First-principles data

When Zr2SnC MAX phase (space group P63/mmc) is calculated with PET-OMat-S (machine-learned potential), the E_form is -0.84 eV atom⁻¹.

We ran r2SCAN+rVV10 on rock-salt ZrN (space group Fm-3m) and found that its incompressibility is 269 GPa. In the lab, ZrN (Fm-3m) shows a bulk modulus of 249 GPa (cubic rocksalt).

When GeTiO2Te (space group I4mm) is calculated with PBEsol, the volume is 15.3 Å3/atom.

When Pt4Zn3Ga3 intermetallic (space group P2/m, #10) ((001) biaxial strain, ε = +0.8%) is calculated with PBE, the volume is 16.8 Å3/atom.

When yttrium lutetium scandium oxide (Y2LuScO6) (space group P3m1, #156) ((0001) biaxial strain, ε = +0.75%) is calculated with PBE, the volume is 13.0 Å3/atom.

When LiAlO2 (lithium metaaluminate) (space group P3m1, #156) is calculated with PBEsol, the volume is 10.0 Å3/atom. When LiAlO2 (P41212) is measured, the volume is 10.43 Å³/atom (345 K, diffraction).

When Ni2NCl (space group C2, #5) (cell parameters taken from Cu2NCl) is calculated with PBEsol, the total magnetic moment per atom is 0.14 μ_B/atom.

We ran PBEsol on LiGaS2 (lithium gallium disulfide) (space group P-3m1, #164) ((0001) biaxial strain, ε = -3%) and found that its volume is 15.3 Å3/atom. In the lab, unstrained LiGaS2 (Pna21) shows a volume of 19.90 Å³/atom (diffraction).